Computed values

r2SCAN gives Zn at the Ge position (Zn_Ge) in spinel Ni2GeO4 (on 1 of 4 sublattice sites) a lattice constant a of 8.219 Å, a ⟨d⟩ from the doped site to its 4 NNs of 1.962 Å and a relative change in mean atomic volume of -0.114 %.
r2SCAN predicts that Zn at the Pt position (Zn_Pt) in VPt3 intermetallic (Pm-3m, No. 221) (on 1 of 24 sublattice sites) has a lattice constant a of 3.896 Å, a ⟨d⟩ from the doped site to its 12 NNs of 2.742 Å and a relative change in mean atomic volume of -0.203 %.
r2SCAN predicts that As at the Si position (As_Si) (site 3 of 3) in 5H-CaAlSi (on 1 of 20 sublattice sites) has a lattice constant a of 4.188 Å, a c-axis lattice parameter of 21.93 Å, a ⟨d⟩ from the doped site to its 3 NNs of 2.532 Å and a relative change in mean atomic volume of -0.054 %.
Experiment gives Al2SiO5 (Pnnm) a = 7.793, b = 7.897, c = 5.556 Å (diffraction, on the paper's own axes). HSE06 predicts that andalusite (Al2SiO5) has a lattice constant a of 7.793 Å, a lattice constant b of 7.894 Å and a c-axis lattice parameter of 5.555 Å.